Q: What does a Pourbaix diagram (r2SCAN, with tabulated energies of ions and oxides) give for V$_3$SiC$_2$ (P6$_3$/mmc, No. 194) (pH: 7)?
A: The aqueous decomposition free energy ΔG$_{pbx}$ at 0 V and pH 7 is 1.40 eV atom⁻¹, the fraction of atoms, not counting oxygen and hydrogen, that pass into solution or the gas phase at pH 7 and a potential of 0 V is 50 % and the volume of O-bearing solid corrosion products normalized to the volume of material consumed (pH 7, 0 V) is 1.2.

Task: estimate the HSE06 result for Ir$_2$LaO$_6$ (P$\bar{3}$1m, No. 162).
Answer: theoretical smallest direct band-gap energy E$_g$,dir 0.81 eV